DFT results

CaCrLuO₄ (Cmcm, #63) / PBE+U / unit cell dimension a: 5.365 Å / b-axis lattice constant: 11.62 Å / unit cell dimension c: 5.420 Å
Au₄CdCs₂S₄ (Ibam, #72) / PET-MAD-S 1.6 (machine-learned potential) / min. optical phonon freq. at Γ (imag. as negative): 16.64 cm⁻¹
AgZr₃ (Pm3̄m, #221), -0.5% biaxial strain in the (001) plane / MACE-MPA-0 (machine-learned potential) / atomic volume: 21.3 Å³ per atom [expt.: unstrained AgZr3 (P4/mmm): volume 20.78 Å³/atom (diffraction)]
pyrite-type RuS₂ / HSE06 hybrid DFT / computed Eg (direct): 2.035 eV [expt.: smallest direct gap 1.85 eV]
Lu2InGaO6 (P-6m2) / PBE+D3(BJ) / computed bandgap: 2.14 eV
BaO₆SrTi₂ (P4/mmm, #123), at 1.5 GPa / DFT (PBE) / average electron effective mass: 0.59 m₀
10H-SZn, -3% uniaxial strain along [1-100], other dimensions held / DFT (PBEsol) / direction-averaged hole mass mh (harmonic mean): 0.403 m₀ / total energy per atom referenced to zero strain: 7.929 meV atom⁻¹ / σ_uniaxial (tensile > 0): -4.036 GPa [expt.: unstrained SZn (phase not stated): hole mass 0.59 m_e]
FeB-type SiZr / DFT (PBEsol) / unit cell dimension a: 6.948 Å / b-axis lattice constant: 3.775 Å / unit cell dimension c: 5.279 Å / calculated density: 5.723 g/cc / mean nearest-neighbor separation: 2.589 Å / distance from silicon to the closest atom in its first coordination shell: 2.458 Å [expt.: a = 6.993, b = 3.784, c = 5.3 Å (powder, Debye-Scherrer XRD, on the paper's own axes), density 5.66 g/cm³ (FeB type)]
AgCuAu (I4mm), at 16 GPa / PBEsol+D3(BJ) / DOS near EF (about ±0.2 eV): 0.251 states/eV per atom / avg. Fermi velocity vF: 10.89 10⁵ m/s
Ga₃Lu (Pm3̄m, #221) / r2SCAN meta-GGA / DOS near EF (about ±0.2 eV): 0.364 states/eV per atom
Ge₂Si₃ (R3̄m, #166) / rVV10 / ΔHf: 0.62 eV per atom
CdMgSSe (Pmm2, #25), -3% biaxial strain in the (001) plane / DFT (PBEsol) / d_max from Se to its first coordination shell: 2.603 Å / lattice strain perpendicular to the (001) planes: 4.318 %
SiSn (I4̄m2, #119), at 3 GPa / DFT (PBEsol) / atomic volume: 20.2 Å³ per atom
AlCu₂Zr (Fm3̄m, #225), on the lattice of ZrCu2Cd / DFT (PBE) / elastic stiffness c44: 47.39 GPa / Hill-averaged Poisson ratio: 0.328 / longitudinal sound speed in the polycrystalline material: 4.749 km/s / shear sound speed (polycrystalline): 2.403 km/s / elastic Debye temperature θD: 315.6 K
Bi₂FeO₆Sc (R3, #146) / DFT (PBE) (remark: doubtful) / average electron effective mass: 3.73 m₀
A-type Lu₂O₃, +1.5% biaxial strain in the (0001) plane / DFT (PBEsol) / min. optical phonon freq. at Γ (imag. as negative): 101.2 cm⁻¹
BeO₄Se (I4̄, #82) / r2SCAN meta-GGA / ΔHf: -1.43 eV per atom [expt.: BeO4Se (phase not stated): formation enthalpy -892.4 kJ/mol (298 K)]
H₄PbZn (P4/mmm, #123) / AM05 (remark: doubtful: it relaxed to a cell whose proportions differ from the given one's by over 8%) / DOS near EF (about ±0.2 eV): 0.163 states/eV per atom
FeCoPt2B4 (Pm), on the lattice of FeCoNi2B4 / DFT-LDA / DOS near EF (about ±0.2 eV): 0.305 states/eV per atom
N₄Sn₃ (I4̄3d, #220) / DFT (PBEsol) / calculated density: 6.687 g/cc / mean nearest-neighbor separation: 2.059 Å / unit cell dimension a: 7.425 Å / ⟨d⟩ from the Sn site to its 8 NNs: 2.730 Å [expt.: N4Sn3 (γ, spinel, Fd-3m): density 7.42 g/cm³]
PbSe, nanosheet / HSE06@PBE / computed bandgap: 1.59 eV
Cd₆S₃Se₂Te (Cm, #8), -0.5% uniaxial strain along [100] / HSE06@PBE / computed Eg (direct): 1.237 eV
2H-WSe2 (P63/mmc), +1% biaxial strain in the (0001) plane, other dimensions held / DFT-LDA / computed bandgap: 0.86 eV [expt.: unstrained WSe2 (P63/mmc): band gap 1.23 eV]
O₆Pb₂SnZr (Pmm2, #25) / DFT (PBE) / unit cell dimension a: 4.149 Å / b-axis lattice constant: 8.247 Å / unit cell dimension c: 4.240 Å / calculated density: 8.246 g/cc / mean nearest-neighbor separation: 2.141 Å / distance from zirconium to the closest atom in its first coordination shell: 1.976 Å